Q: What does DFT (r2SCAN) give for Au1 Pd4 Se2 Tl3 [I4/mmm]?
A: The r2SCAN resistivity of a square wire of width 8 nm at 300 K is 104.6 μΩ·cm.

Q: What does r²SCAN, from the optical spectrum give for In2 Pd1 Sr1 [Cmcm]?
A: The intraband plasma energy ħω_p is 4.42 eV.

Q: What does DFT (r2SCAN) give for Ir1 Sc1 Y1 [Pnma]?
A: The theoretical bandgap is 0.00 eV.

Q: What does hybrid DFT (HSE06) give for As1 Sb1 Zn1 [Pna2_1]?
A: The theoretical minimum direct band gap is 1.30 eV.

Q: What does r²SCAN+rVV10 give for Au1 Cs1 [Pm-3m]?
A: The total magnetic moment per atom is 0.00 μB per atom.

Q: What does PBEsol with the coupling to phonons give for Ba1 Ga1 Si1 [P6_3/mmc]?
A: The γ is 7.05 mJ/(mol K²).

Q: What does rev-vdW-DF2 give for CdZnOF2 [Cc]?
A: The enthalpy of formation is -1.87 eV/atom.

Task: estimate the hybrid DFT (HSE06) result for Ba2 Hf1 O6 Sn1 [P4/mmm].
Answer: enthalpy of formation -2.87 eV/atom

Task: estimate the r²SCAN+rVV10 result for Cl6 Hg4 Ta1 [P-31m].
Answer: crystallographic density Dx 7.26 g/cm^3, energy relative to competing phases 15 meV per atom, atomisation energy per atom 2.77 eV/atom and total density of states (TDOS) at EF 0.12 per eV per atom

Q: What does r²SCAN+rVV10 give for C2 Mg1 Nb1 O5 [P-1]?
A: The enthalpy of formation is -2.01 eV/atom.

Task: estimate the hybrid DFT (HSE06) result for Ca2 O4 Sn1 [Pbam].
Answer: theoretical bandgap 4.53 eV
Experimentally, it has a band gap of 5.05 eV.

Task: estimate the DFT (r2SCAN) result for Cd1 Hf1 N2 [R-3m].
Answer: enthalpy of formation -0.95 eV/atom

Task: estimate the DFT (r2SCAN) result for Ge1 Sr1 Tl1 [P3m1].
Answer: crystallographic density Dx 6.92 g/cm^3, energy relative to competing phases 82 meV per atom, atomisation energy per atom 3.01 eV/atom and total density of states (TDOS) at EF 0.37 per eV per atom

Task: estimate the DFT (r2SCAN) result for Cs2TlAsTe [C2/m].
Answer: crystallographic density Dx 4.95 g/cm^3, energy relative to competing phases 108 meV per atom and atomisation energy per atom 2.40 eV/atom

Q: What does hybrid DFT (HSE06) give for Cd1 Cl2 F2 Rb2 [I4/mmm]?
A: The theoretical minimum direct band gap is 5.62 eV.

Task: estimate the hybrid DFT (HSE06) result for Mg4SbS2Br [I-42m].
Answer: theoretical minimum direct band gap 2.15 eV

Task: estimate the r²SCAN+rVV10 result for I1 N9 Rb4 [Im-3].
Answer: enthalpy of formation -0.45 eV/atom

Q: What does DFT (r2SCAN) give for Al1 Ga1 [P4/mmm]?
A: The total magnetic moment per atom is 0.00 μB per atom.

Task: estimate the r²SCAN+rVV10 result for Mo1 Se2 [Pnnm].
Answer: total magnetic moment per atom 0.00 μB per atom

Q: What does DFT (r2SCAN) give for H1 Rb1 Te1 [P4mm]?
A: The crystallographic density Dx is 3.71 g/cm^3 and the atomisation energy per atom is 2.39 eV/atom.

Task: estimate the Boltzmann transport with scattering in proportion to the density of states (r²SCAN's bands fitted to HSE06's, with spin-orbit coupling) result for Pb1 Te1 [P6_3/mmc] (temperature: 600, bands: hse06, doping: 20).
Answer: thermopower at 600 K for electron doping of 10²⁰ cm⁻³ in the DOS scattering model -12 uV/K and S (p = 10²⁰ cm⁻³, T = 600 K, τ⁻¹ ∝ DOS) -53 uV/K

Task: estimate the DFT (PBE) result for Ag1 Mo2 Tc1 Ti4 [P4mm].
Answer: enthalpy of formation -0.18 eV/atom

Q: What does DFT (r2SCAN) give for rock-salt InSe [Fm-3m]?
A: The energy width ΔE of the transparent range above the lowest plasmon resonance is 0.41 eV, the energy width of the hyperbolic regime is 0.00 eV, the C* (CIE L*C*h) is 33, the lightness index L* is 48, the a* (CIE 1976 L*a*b*) is -5 and the color coordinate b* is -32.

Task: estimate the r²SCAN+rVV10 result for Br1 Sb1 Te3 Zn5 [P1].
Answer: atomic volume 28.1 Å^3/atom

Q: What does vdW-DF-cx give for NbOBrCl [C2]?
A: The crystallographic density Dx is 4.30 g/cm^3.

Task: estimate the DFT (r2SCAN) result for Au1 O4 P1 [C2/c].
Answer: ion-clamped dielectric constant 3.87, lowest Γ-point optical vibrational wavenumber 98 1/cm and frequency of the highest optical mode at the Γ point (LO–TO splitting included) 1115 1/cm

Q: What does DFT (PBEsol) give for CsCl-type YRh?
A: The electron-phonon resistivity at 300 K is 7.1 μΩ·cm.

Q: What does r²SCAN+rVV10, Reuss's bound at 300 K give for Ba1 K3 Sb1 Te1 [P-6m2]?
A: The KR (300 K, r2SCAN+rVV10) is 18.5 GPa.

Q: What does DFT (r2SCAN) give for Al1 Ga4 Ge1 Sb4 [I-4]?
A: The crystallographic density Dx is 5.18 g/cm^3, the energy relative to competing phases is 31 meV per atom, the atomisation energy per atom is 3.06 eV/atom and the total density of states (TDOS) at EF is 0.27 per eV per atom.

Task: estimate the r²SCAN+rVV10 result for wurtzite GaN (remark: without LO-TO splitting).
Answer: highest phonon wavenumber at q = 0 (without LO–TO splitting) 701 1/cm
In the lab, it shows a highest zone-centre phonon of 692 cm⁻¹ (300 K, inelastic x-ray scattering).

Task: estimate the r²SCAN+rVV10 result for Al1 Bi2 Na1 Rb2 [Ibam].
Answer: crystallographic density Dx 4.93 g/cm^3, energy relative to competing phases -63 meV per atom and atomisation energy per atom 2.44 eV/atom

Q: What does r²SCAN+U give for Co1 Fe1 O6 Tl2 [R3]?
A: The enthalpy of formation is -1.10 eV/atom.